Calculated properties

crystal & symmetry & lab value & method & result \\
\hline
L10 MnGa & P4/mmm & - & DFT (r2SCAN) & direction-averaged coefficient of linear thermal expansion (CLTE) at room temperature 16.8 10⁻⁶/K; coefficient of thermal expansion at room temperature in the full quasiharmonic approximation 18.6 10⁻⁶/K; electronic contribution to the CTE 0.1 10⁻⁶/K; average Gruneisen parameter at room temperature 1.73; thermal pressure slope αV·KT at room temperature 4.8 MPa/K; zero-point volume expansion 0.65 % of volume \\
trigonal barium tetragermanate & P321 & - & DFT (r2SCAN) & direction-averaged coefficient of linear thermal expansion (CLTE) at room temperature 5.2 10⁻⁶/K; mean coefficient of linear thermal expansion from 300 to 1000 K 6.5 10⁻⁶/K; coefficient of thermal expansion at room temperature in the full quasiharmonic approximation 5.3 10⁻⁶/K; average Gruneisen parameter at room temperature 0.68; thermal pressure slope αV·KT at room temperature 1.5 MPa/K; zero-point volume expansion 0.62 % of volume \\
tetragonal ordered Hf0.5Ti0.5N & P4/mmm & - & DFT (r2SCAN) & direction-averaged coefficient of linear thermal expansion (CLTE) at room temperature 7.0 10⁻⁶/K; mean coefficient of linear thermal expansion from 300 to 1000 K 8.3 10⁻⁶/K; coefficient of thermal expansion at room temperature in the full quasiharmonic approximation 7.3 10⁻⁶/K; electronic contribution to the CTE 0.1 10⁻⁶/K; average Gruneisen parameter at room temperature 1.90; thermal pressure slope αV·KT at room temperature 5.8 MPa/K \\
hexagonal ditungsten nitride & P63/mmc & - & DFT (r2SCAN) & direction-averaged coefficient of linear thermal expansion (CLTE) at room temperature 4.7 10⁻⁶/K; mean coefficient of linear thermal expansion from 300 to 1000 K 5.4 10⁻⁶/K; coefficient of thermal expansion at room temperature in the full quasiharmonic approximation 4.8 10⁻⁶/K; average Gruneisen parameter at room temperature 1.80; thermal pressure slope αV·KT at room temperature 5.2 MPa/K; zero-point volume expansion 0.35 % of volume \\
sillenite Bi12GeO20 & - & linear thermal expansion coefficient = 16.8 10⁻⁶/K (cubic), volume = 15.82 Å³/atom (diffraction) & DFT (r2SCAN) & direction-averaged coefficient of linear thermal expansion (CLTE) at room temperature 16.0 10⁻⁶/K; mean coefficient of linear thermal expansion from 300 to 1000 K 16.8 10⁻⁶/K; average Gruneisen parameter at room temperature 1.36; thermal pressure slope αV·KT at room temperature 2.9 MPa/K; zero-point volume expansion 0.58 % of volume; mean atomic volume Vat (T = 300 K) 16.31 Å³/atom \\
L12 AlCu3 & Pm-3m & - & DFT (r2SCAN) & direction-averaged coefficient of linear thermal expansion (CLTE) at room temperature 14.6 10⁻⁶/K; mean coefficient of linear thermal expansion from 300 to 1000 K 15.4 10⁻⁶/K; coefficient of thermal expansion at room temperature in the full quasiharmonic approximation 15.9 10⁻⁶/K; average Gruneisen parameter at room temperature 2.02; thermal pressure slope αV·KT at room temperature 6.5 MPa/K; zero-point volume expansion 0.63 % of volume \\